DFT results

## InRb<sub>2</sub>SbTe<sub>4</sub> in P2/m
DFT (PBEsol) results
cell volume per atom: 35.5 Å^3/atom

## AlGa<sub>2</sub>P<sub>3</sub> in I-4m2, +1% (001) biaxial strain
DFT (PBEsol) results
cell volume per atom: 20.4 Å^3/atom

## CsLiZnS2 in I-4m2
PBEsol+U results
cell volume per atom: 22.1 Å^3/atom

## Ni2Cu2InSn in I4mm
vdW-DF2 results
cell volume per atom: 16.9 Å^3/atom

## CuNiRuTa in Pmmm
r²SCAN+rVV10 results
cell volume per atom: 13.1 Å^3/atom

## H in Pa-3, at 2 GPa
rVV10 results
remark: doubtful: two programs disagree under rVV10
cell volume per atom: 7.0 Å^3/atom

## Mg2Hf2Ti in I4/mmm
mBEEF results
cell volume per atom: 20.7 Å^3/atom

## zirconium disulfide (ZrS<sub>2</sub>) in C2/m
DFT (r2SCAN) results
cell volume per atom: 23.2 Å^3/atom

## PtSnS<sub>4</sub> in P3m1, SL with (m, n) = (1, 1)
rev-vdW-DF2 results
cell volume per atom: 21.1 Å^3/atom

## PbSc in Cmcm
N12 results
cell volume per atom: 24.6 Å^3/atom

## NiHfSi in I4/mmm
DFT (r2SCAN) results
cell volume per atom: 14.6 Å^3/atom

## ZnAu<sub>2</sub>GeS<sub>4</sub> in I-42m
SG4 results
cell volume per atom: 20.6 Å^3/atom

## In3GaP3Sb in R3m
r²SCAN+SOC results
cell volume per atom: 26.5 Å^3/atom

## Al<sub>3</sub>GaN<sub>2</sub>P<sub>2</sub> in Pm, +4.5% [001] uniaxial strain
DFT (PBEsol) results
cell volume per atom: 15.2 Å^3/atom

## ordered Sn<sub>0.75</sub>Si<sub>0.25</sub>O<sub>2</sub> in R-3
PET-OMat-S (machine-learned potential) results
cell volume per atom: 10.4 Å^3/atom

## Pd<sub>3</sub>TiSc<sub>2</sub> in P2/m
DFT (PBEsol) results
cell volume per atom: 16.8 Å^3/atom

## niobium diboride (NbB<sub>2</sub>) in R-3m
DFT-LDA results
cell volume per atom: 10.2 Å^3/atom

## PtMn in P4/mmm, +0.8% uniaxial strain along [001]
r²SCAN+rVV10 results
cell volume per atom: 14.6 Å^3/atom
expt.: unstrained PtMn (P4/mmm): volume = 13.79 Å³/atom (diffraction)

## Rh<sub>3</sub>Cu<sub>2</sub>LiS<sub>6</sub> in R-3
PBEsol0 results
cell volume per atom: 14.8 Å^3/atom

## AuNa<sub>3</sub>O in Pm-3m, +2% (001) biaxial strain
DFT (PBEsol) results
cell volume per atom: 19.5 Å^3/atom

## A15 AuTa<sub>3</sub>
HSE12s results
cell volume per atom: 17.7 Å^3/atom
expt.: volume = 17.78 Å³/atom (diffraction)

## In4BP2Sb3 in R3m
DFT (r2SCAN) results
cell volume per atom: 27.9 Å^3/atom

## BiZn<sub>4</sub>CsAs<sub>2</sub> in P4/mmm
DFT (r2SCAN) results
cell volume per atom: 25.4 Å^3/atom

## Cu<sub>3</sub>Ti in P4/mmm
DFT (PBEsol) results
cell volume per atom: 12.5 Å^3/atom

## Cu<sub>3</sub>HfS<sub>4</sub> in P-43m
HSEsol results
cell volume per atom: 21.1 Å^3/atom

## Rb<sub>3</sub>BAs<sub>2</sub> in C2/c, under 1.5 GPa pressure
hybrid DFT (HSE06) results
cell volume per atom: 32.6 Å^3/atom
expt.: Rb3BAs2 (C2/c) at ambient pressure: volume = 34.62 Å³/atom (diffraction)

## InLaLi<sub>2</sub>O<sub>4</sub> in I-42m
DFT (r2SCAN) results
cell volume per atom: 12.5 Å^3/atom

## MgHg2Zn3O6 in P3m1
DFT (PBEsol) results
cell volume per atom: 13.3 Å^3/atom

## ZnInAs<sub>2</sub> in P2/m
HSE03 results
cell volume per atom: 21.8 Å^3/atom

## SnCuLu in P6<sub>3</sub>mc
r²SCAN+SOC results
cell volume per atom: 20.4 Å^3/atom

## BiSn<sub>6</sub>Au<sub>3</sub>Sb<sub>2</sub> in C2/m, +0.75% [001] uniaxial strain
HISS results
cell volume per atom: 25.8 Å^3/atom

## SnCdNa<sub>2</sub>Te<sub>4</sub> in I-4
DFT (r2SCAN) results
cell volume per atom: 38.4 Å^3/atom